First-principles data

r2SCAN+rVV10 predicts that orthorhombic thallium barium iodide (TlBaI3) (Pnma) has a density of 5.68 g/cm³, an energy above competing phases of 16 meV/atom and a cohesive energy of 3.32 eV/atom.

r2SCAN, of the electrons alone gives YSeCl (P21/m) a birefringence of 0.335 and a refractive index of 2.022.

r²SCAN predicts that orthorhombic yttrium carbide (YC3) (Cmcm) has a volume of 11.6 Å³ per atom.

r²SCAN gives Ti2VFe4Al (P4/mmm) a volume of 12.0 Å³ per atom.

r2SCAN+rVV10 gives α-BeSO4 a volume of 11.3 Å³ per atom. Experiment gives it a volume of 11.59 Å³/atom (diffraction).

G0W0 from r2SCAN predicts that wurtzite LiI has a least direct gap by G0W0 from r2SCAN of 6.80 eV and an excess of the least direct gap over the band gap by G0W0 from r2SCAN of 0.00 eV. Experimentally, LiI (P63mc) has an optical gap of 6.12 eV (film, exciton spectrum).

DD-RSH-CAM with spin-orbit coupling gives hexagonal Cs3KHBr5 (P6_3/m) a calculated excess of the least direct gap over the band gap by DD-RSH-CAM of 0.00 eV.

r2SCAN+rVV10, from the optical spectrum predicts that CaPtN (P-6m2) has a plasma energy of the free electrons of 5.28 eV.

r²SCAN gives orthorhombic magnesium hafnium boride (MgHfB4) (Immm) a density of 6.97 g/cm³, a cohesive energy of 6.04 eV/atom and a states at Fermi level of 0.193 per eV per atom.

r²SCAN predicts that Na2MgSnS4 (P2/m) has a volume of 20.3 Å³ per atom.

r²SCAN gives Li2Cd2Zn (R-3m) a width of the hyperbolic range of photon energy of 0.00 eV, a chroma C* of 7, a lightness L* of 81, a redness a* of 5, a yellowness b* of 4 and a least plasma energy over polarisations of 6.30 eV.

HSE predicts that orthorhombic HfTi2O3N2 (Cmcm) has a calculated band gap of 2.83 eV.

r2SCAN, of the electrons alone predicts that monoclinic SbAsO3 (Cc) has a birefringence of 0.148 and a refractive index of 2.018.

r²SCAN predicts that BaCaF4 (Cmc21) has a density of 3.98 g/cm³, an energy above competing phases of 71 meV/atom and a cohesive energy of 5.42 eV/atom.

derived from perturbation theory for the dielectric response (r2SCAN) gives orthorhombic zirconium bromide (ZrBr4) (Cmmm) a largest principal refractive index of 2.14 and a largest principal Born charge of Zr of 6.05 e.

r2SCAN's bands with HSE06's correction to the gap (with spin-orbit coupling) predicts that rhombohedral LiSbTe2 (R-3m) (temperature: 300, carriers: holes, doping: 19) has a calculated band gap with spin-orbit coupling of 0.85 eV.

r2SCAN+rVV10 gives orthorhombic scandium aluminum carbide (ScAlC) (Cmcm) a density of 3.29 g/cm³, an energy above competing phases of 1 meV/atom, a cohesive energy of 5.84 eV/atom and a states at Fermi level of 0.12 per eV per atom.

r²SCAN predicts that orthorhombic intermetallic CaNiAu2 (Cmcm) has a width of the hyperbolic range of photon energy of 0.00 eV, a chroma C* of 1, a lightness L* of 79, a redness a* of 1, a yellowness b* of 1 and a least plasma energy over polarisations of 3.31 eV.

r2SCAN+rVV10 gives trigonal silver platinum bromide (Ag2PtBr6) (P-3) a density of 6.48 g/cm³, an energy above competing phases of 56 meV/atom and a cohesive energy of 2.73 eV/atom.

r2SCAN+rVV10 predicts that ReIn3P2 (P-6m2) has a width of the hyperbolic range of photon energy of 0.39 eV, a chroma C* of 2, a lightness L* of 83, a redness a* of 2, a yellowness b* of 0.00 and a least plasma energy over polarisations of 2.18 eV.

a calculation of effective masses (r2SCAN on HSE06's structure, without spin-orbit coupling) gives kesterite-type Cu2ZnGeSe4 a hole mass in the lightest direction of 0.55 mₑ, a hole mass in the heaviest direction of 0.75 mₑ, a holes' distance to the next band at their edge of 0.09 eV, an electrons' least distance to the next band, among the states near their edge of 1.55 eV, a holes' least distance to the next band, among the states near their edge of 0.02 eV and a mean mass of the heavier carrier in r2SCAN of 0.67 mₑ.

GGA-PBEsol predicts that Sr7NiGe (P-6m2) (wavelength: 633, thickness: 10) has a least plasma energy over polarisations of 2.14 eV, a ratio of the second-greatest to the greatest of the three principal plasma energies of 0.96, a reflectance at 633 nm of 66 %, a plasmonic quality −ε1/ε2 at 633 nm of 1.05, a lightness L* of 83 and a redness a* of -2.

r2SCAN+U predicts that orthorhombic lithium cobalt oxide (Li2CoO3) (Fddd) has a net moment of 0.00 μB per atom.

HSE gives La2MgGeO6 (R-3) a calculated least direct gap of 6.11 eV.